DFT results

MgRh4Zn2In (space group P4/mmm) was studied in DFT-r2SCAN, where its cell length a equals 4.339 Å and its c equals 6.128 Å. Within DFT-r2SCAN, a (001) slab of orthorhombic RuTi$_{2}$ (space group Cmcm) (slab thickness = 11.0 Å) is found to have a mean nearest-neighbour distance of 2.575 Å, a film thickness t from the outermost nuclear positions of 9.036 Å and a minimum nearest-neighbour distance of 2.511 Å. Within DFT-HSE06, Cu substituting for Ge (CuGe) in L12 GeNi$_{3}$ (substitution level 1/8) (remark: doubtful) is found to have an energy of substitution of -0.42 eV. A (100) slab of orthorhombic CoSiZr (space group Pnma) (slab thickness = 12.8 Å) was studied in vdW-DF-cx, where its E$_{vac}$ − E$_{F}$ equals 4.51 eV. Within DFT-HSE06, a (110) slab of tetragonal NbRu$_{5}$Ti$_{4}$ (space group P4/mmm) (slab thickness = 8.7 Å) is found to have a calculated band gap of 0.00 eV. Within DFT-PBEsol, Sb substituting for Se (SbSe) in cubic copper selenophosphate (space group P$\bar{4}$3m) (substitution level 1/16) is found to have an electronic DOS in a window of about ±0.4 eV centered on the Fermi energy of 0.395 states/eV per atom. A (11$\bar{2}$0) slab of trigonal In$_{3}$NiPd (space group P$\bar{3}$m1) (slab thickness = 4.4 Å) was studied in DFT (LDA), where its calculated band gap equals 0.00 eV. In substituting for Mg (InMg) in orthorhombic Mg$_{2}$N$_{3}$P (space group Cmc2$_{1}$) (substitution level 1/16) was studied in BEEF-vdW, where its net spin magnetization integrated over the cell equals 0.999 μ_B and its highest spin magnetic moment among all atomic sites equals 0.252 μ_B. Within DFT-r2SCAN, a (110) slab of tetragonal Pd$_{2}$ScY (space group P4/mmm) (slab thickness = 7.1 Å) is found to have a mean nearest-neighbour distance of 2.799 Å, a film thickness t from the outermost nuclear positions of 5.028 Å and a minimum nearest-neighbour distance of 2.680 Å. Within OFR2, Mo substituting for Ta in TaNb2Al (space group P4/mmm) (1 in 8) (remark: doubtful: it includes the strain energy of another functional's geometry) is found to have an energy of substitution of 0.05 eV. Within r2SCAN+D3(BJ), a neutral Te-on-Ca antisite defect (TeCa) (site 2 of 2) in monoclinic Ca$_{3}$S$_{4}$Sb$_{2}$Te$_{2}$ (space group C2/m) (33-atom cell, chemical potentials of the pure elements) is found to have a ΔE$_{f}$ of 6.09 eV. The (11-20) surface of AgCuAl4 (space group P3m1) (7.1 Å film) was studied in DFT-PBEsol, where its E$_{vac}$ − E$_{F}$ equals 4.17 eV. Within DFT-PBEsol, tetragonal InLaOSe$_{2}$ (space group P4/nmm) is found to have an E$_{form}$ of -1.84 eV per atom. In experiments on undoped SnO2 (rutile, P42/mnm), the band gap is 3.59 eV. Within DFT-HSE06, Sc substituting for Sn in rutile SnO2 (space group P42/mnm) (1 in 8) is found to have a calculated maximum gap around the Fermi energy of 3.145 eV and a calculated occupied-unoccupied gap of 0.000 eV. orthorhombic Al$_{8}$Cu$_{4}$La (space group Immm) was studied in DFT (LDA), where its electronic DOS in a window of about ±0.4 eV centered on the Fermi energy equals 0.288 states/eV per atom. Experimentally, Fe2SnU2 (P4/mbm) has a = 7.296 Å (X-ray diffraction). tetragonal Fe$_{2}$SnU$_{2}$ (space group P4/mbm) was studied in DFT-r2SCAN, where its cell length a equals 7.245 Å and its c equals 3.324 Å. Within DFT-PBEsol, a (100) slab of tetragonal Pt$_{3}$Rh (space group I4/mmm) (slab thickness = 5.8 Å) (remark: doubtful) is found to have an electronic DOS in a window of about ±0.2 eV centered on the Fermi energy of 1.873 states/eV per atom. The (110) surface of Y5CuGa4 (space group P4/mmm) (4.9 Å film) was studied in DFT-PBEsol, where its E$_{vac}$ − E$_{F}$ equals 3.20 eV. Within DFT-PBEsol, a (11$\bar{2}$0) slab of trigonal AlAs$_{2}$In$_{3}$Sb$_{2}$ (space group P3m1) (slab thickness = 8.8 Å) is found to have an electron affinity of 3.83 eV. Ag substituting for Au (AgAu) in tetragonal AuBe$_{12}$ (space group I4/mmm) (substitution level 1/4) was studied in r2SCAN+D3(BJ), where its energy of substitution equals 0.50 eV. tetragonal Al$_{3}$CuLa$_{2}$Zn$_{4}$ (space group P$\bar{4}$m2) was studied in DFT-HSE06, where its elastic stiffness coefficient c$_{33}$ equals 109.2 GPa, its elastic stiffness coefficient c$_{44}$ equals 50.69 GPa and its ν (Hill average) equals 0.255. orthorhombic Au$_{3}$Pd$_{3}$V$_{2}$ (space group Fmmm) was studied in HSEsol, where its calculated band gap equals 0.00 eV. Within vdW-DF-cx, a neutral H interstitial (H$_{\mathrm{i}}$) in rhombohedral palladium monotelluride (space group R$\bar{3}$m) (28-atom host supercell, Te-rich regime) (remark: doubtful: it includes the strain energy of another functional's geometry) is found to have a ΔE$_{f}$ of 0.89 eV. Experimentally, Ta2O5 (phase not stated) has a band gap of 4.0 eV (approximate). Within DFT-r2SCAN, B-ditantalum pentoxide is found to have a calculated band gap of 3.61 eV. orthorhombic AsBaCdMgP (space group Cmc2$_{1}$) was studied in DFT-PBEsol, where its V/N equals 24.5 Å^3/atom. Within DFT-PBEsol, cubic CoFeMnV (space group F$\bar{4}$3m) (remark: doubtful) is found to have an E$_{form}$ of -0.11 eV per atom. Within DFT-HSE06, a (11$\bar{2}$0) slab of rhombohedral CaGaRhSr (space group R3m) (slab thickness = 10.6 Å) is found to have a calculated band gap of 0.00 eV. Within DFT-r2SCAN, tetragonal Ni$_{3}$Ti$_{5}$ (space group P4/mmm) is found to have an electronic DOS in a window of about ±0.2 eV centered on the Fermi energy of 0.965 states/eV per atom. Cd substituting for Zn (CdZn) in stannite-type CZGeSe (substitution level 1/4) was studied in r2SCAN+D3(BJ), where its calculated occupied-unoccupied gap equals 0.151 eV. Within DFT-PBEsol, Cd substituting for Al in MnCo2Al (space group P4/mmm) (1 in 8) is found to have an energy of substitution of 2.85 eV. Within DFT-r2SCAN, tetragonal AuPd$_{9}$Ta$_{2}$ (space group P4/mmm) is found to have a cell length a of 3.948 Å and a c of 11.87 Å. Re substituting for Co (ReCo) in delafossite CoO$_{2}$Pd (substitution level 1/7) was studied in DFT-PBEsol, where its energy of substitution equals 1.47 eV.